orthorhombic RbNa2BO3 (space group Pmmn), H dopant on an O site (H(O)) (5-fold site), x_H = 16.7% by optB88-vdW (remark: doubtful) => net spin moment of the cell 0.100 μB, largest spin moment on one atom 0.022 μB
orthorhombic TiPdAlAs (space group Pmn2_1) by PET-OMat-S (machine-learned potential) => energy of formation -0.51 eV per atom
monoclinic WMoS2Se2 (space group Cm), nanosheet, 2-layer by PBE+D3(BJ) => theoretical smallest direct gap 1.306 eV [observed: WMoS2Se2 (alloy, P63/mmc): optical gap 1.74 eV (nanostructure, UV-Vis absorbance)]
cubic B4P3N (space group P-43m) by PBE => Vickers hardness (empirical estimate) 27.52 GPa, longitudinal speed of sound in a polycrystal 11.86 km/s, transverse speed of sound in a polycrystal 7.726 km/s, elastic Debye temperature 1162 K
B19 WIr, (001) face, film 19.4 angstroms in thickness by optB86b-vdW => work function 5.29 eV
c-boron monoarsenide, (110) face, film 20.4 angstroms in thickness by PBE+D3(BJ) (remark: doubtful: it includes the strain energy of another functional's geometry) => surface energy 1.93 J/m²
Na2AlGaF8 (space group Amm2) by HSE06@PBE => theoretical band gap 8.09 eV
hexagonal BN (boron nitride) (space group P-6m2), neutral missing N atom (V(N)) (site 2 of 2), N-rich environment, 36 atoms per supercell by rev-vdW-DF2 => defect formation energy 8.05 eV
rhombohedral GaAl6P5As2 (space group R3m), Ge dopant on an As site (Ge(As)) (next to 4 Al), on 1 of 6 sublattice sites by PBE => lattice constant a 3.931 Å, lattice constant c 67.94 Å, mean distance from the doped site to its 4 nearest neighbours 2.460 Å, change in volume per atom 0.220 %
monoclinic SnSi2C3 (space group Cm), Ga dopant on a Si site (Ga(Si)) (site 1 of 4), on 1 of 8 sublattice sites by PBE => substitution energy 1.85 eV
monoclinic Ga3AlO6 (space group Cm), neutral missing O atom (V(O)) (site 5 of 6), pure-element reservoirs, 30-atom supercell by PBE => defect formation energy 5.27 eV
orthorhombic MnNiF4 (space group Cmmm), neutral missing F atom (V(F)) (next to 1 Mn and 2 Ni), 24-atom simulation cell by r²SCAN+rVV10 => theoretical widest gap near the Fermi level 0.962 eV, theoretical gap between filled and empty levels 0.962 eV